Benchmark for Fe4As5O13 (P-1)

Volume. Calculations give 13.71 Å³/atom with r2SCAN+U. In the lab it is 13.43 Å³/atom (diffraction).

Density. Calculations give 4.44 g/cm³ with r2SCAN+U. In the lab it is 4.3 g/cm³ (schneiderhöhnite).